First-principles data

SnPtMgLi (F-43m, cubic) by r2SCAN meta-GGA -> volume 16.7 Å³ per atom [experiment: volume = 16.36 Å³/atom (diffraction)]